DFT results

Crystal	Symmetry	System	experimental value	Theory	V/N [Å3/atom]
W2MoSi6	C2/m, #12	-0.5% biaxial strain in the (010) plane	-	r2SCAN	13.3
Sc3InN4	R-3m	+0.8% uniaxial strain along [0001]	-	PBEsol	11.6
Ga5AlN6	P3m1	-	-	PBEsol	11.2
Zr2Ag	I4/mmm, #139	at 1.5 GPa	Zr2Ag (I4/mmm) at ambient pressure: volume 21.08 Å³/atom (diffraction)	rev-vdW-DF2	21.0
Cs2PbSnI6	Pmc21, #26	+0.75% biaxial strain in the (001) plane	-	LDA	41.0
LaO2	Fm-3m	at 4 GPa	-	PET-OMat-S (machine-learned potential)	15.5
AgCuAu2Sn2	Immm, #71	+1% biaxial strain in the (010) plane	-	PET-OMAD-S (machine-learned potential)	18.9
Y2FeSi3	P63/mmc	-	-	PBE	18.6
AlBNP	P-6m2, #187	-	-	PBE+D3(BJ)	14.1
CuGaO2	R3m, #160	-	CuGaO2 (R-3m): volume 11.32 Å³/atom (diffraction)	LDA	11.5
gray tin (Sn)	-	+0.8% uniaxial strain along [001]	unstrained Sn (Fd-3m): volume 34.19 Å³/atom (diffraction)	GFN1-xTB (tight binding)	34.5
MgZn5Se3Te3	P3m1, #156	-	-	CHGNet 0.3.0 (machine-learned potential)	27.2
cubic PbZrO3	Pm-3m	at 6 GPa	PbZrO3 (Pbam) at ambient pressure: volume 14.25 Å³/atom (300 K, diffraction)	PET-OMat-S (machine-learned potential)	14.2
Sr2TiNbO6	P4/mmm	+0.8% biaxial strain in the (100) plane	-	CHGNet 0.3.0 (machine-learned potential)	13.2
Pb8Se7Te	C2/m	-	-	GFN1-xTB (tight binding)	26.4
Ti3VSi8	Cm, #8	-	-	PET-OMat-S (machine-learned potential)	14.1